First-principles data

| compound | space group | case | functional | remark | result | experiment |
|---|---|---|---|---|---|---|
| hexagonal boron nitride (BN) | P-6m2 | neutral interstitial H, cell size N_atoms = 36 | rev-vdW-DF2 | doubtful: the moment doesn't fit the electron count, so bands are partly filled on this k-mesh | theoretical widest gap near the Fermi level 3.818 eV; theoretical gap between filled and empty levels 0.000 eV | undoped BN (P-6m2): optical gap = 6.04 eV (deep-UV cryogenic micro-photoluminescence of the exciton) |
| (001)-oriented rocksalt hafnium mononitride surface | Fm-3m | t_film = 4.5 Å | RPBE | - | work function 1.92 eV | HfN (Fm-3m): work function = 3.7 eV |
| tetragonal B2PN | P-4m2 | - | r2SCAN | - | volume 8.7 Å³/atom | - |
| cubic BaPtP | P2_13 | K-for-Ba substitution, 12.5% K substitution | PBE | doubtful: the average over energy may be far from the value at the Fermi level itself, and can even change the other way | density of states within about 0.4 eV of the Fermi level 0.399 states/eV per atom | - |